Calculated properties

compound & symmetry & case & method & remark & result & lab value \\
\hline
InSbTe$_3$ & Cmm2 & - & PET-MAD-S 1.6 (machine-learned potential) & doubtful: it includes the strain energy of another functional's geometry & relative energy vs. Cmc21 ordering 4.886 meV atom⁻¹ & - \\
intermetallic YReCo$_4$ & F$\bar{4}$3m & - & PBEsol & doubtful: two programs disagree under PBEsol & magnetic moment per atom 1.0 μB per atom & - \\
C$_3$H$_{20}$Cl$_2$N$_2$O$_5$Pt & P$\bar{1}$ & at 0.5 GPa & r2SCAN+D3(BJ) & doubtful: two programs disagree under rVV10 & length of lattice vector b 7.522 angstrom & C3H20Cl2N2O5Pt (P-1): a = 6.197, b = 8.163, c = 12.978 Å (single crystal, 150 K, single-crystal X-ray diffraction, on the paper's own axes) \\
lanthanum yttrium copper oxide (La$_2$YCu$_3$O$_6$) & C2/m & (001) in-plane biaxial strain of +3% & LDA & - & harmonic average of the effective mass of holes over crystal directions 1.656 m_e & - \\
uranium oxide (UO$_3$) & P6/mmm & - & PBEsol & - & cell volume per atom 13 Å³/atom & UO3 (Pm-3m): volume 17.82 Å³/atom (diffraction) \\
Ca2AsI & P3m1 & - & PBEsol & - & electron effective mass m* 0.72 m_e & - \\
niobium boride (NbB$_2$) & P6/mmm & in the unit cell of WB$_2$ & PBEsol+DMFT & - & largest paramagnetic-state d-shell local moment at long times 0.029 Bohr magnetons; largest instantaneous d-shell moment m$_{inst}$ 1.675 Bohr magnetons; quasiparticle mass renormalisation 1.065 & - \\
intermetallic Pt$_2$Co$_3$Ni$_2$Al$_7$ & P2/m & +3% [010]/[100] shear strain & PBEsol+SOC & - & magnetic moment per atom 0.1 μB per atom & - \\
strontium lead hydride (Sr$_2$PbH$_8$) & C2/m & - & GW (G₀W₀@r2SCAN) & - & calculated electronic band gap 2.7 eV & - \\
LaGeNO$_2$ & Pmma & - & MACE-MPA-0 (machine-learned potential) & - & cell volume per atom 12 Å³/atom & - \\
manganese iron sulfide (MnFeS$_2$) & P$\bar{4}$m2 & - & TM & doubtful: it includes the strain energy of another functional's geometry & ΔH$_f$ -0.5 eV per atom & - \\
Cu2UF6 & P321, #150 & - & r2SCAN & - & magnetic moment per atom 0.2 μB per atom & - \\
lead tin mercury sulfide (Pb$_3$Sn$_2$HgS$_6$) & C2/m & - & PBEsol & - & average S-site bond length (6 nearest neighbors) 2.896 angstrom & - \\
NaScS2 & R-3m & +3% uniaxial strain along [11-20], other dimensions held & PBEsol & - & static dielectric constant 17 & - \\
MnCuCo4Sn2 & P4/mmm & -0.75% biaxial strain in the (001) plane & HISS & doubtful: it relaxed to a cell whose proportions differ from the given one's by over 8% & magnetic moment per atom 1.4 μB per atom & - \\
WSe2 & P-6m2 & -1.5% biaxial strain in the (0001) plane & HSE06+D3 & - & calculated direct band gap 2.325 eV; E(ε) − E(0) 7.538 meV atom⁻¹; average in-plane stress (tensile positive) -3.886 GPa & unstrained WSe2 (2H, P63/mmc): smallest direct gap 1.73 eV \\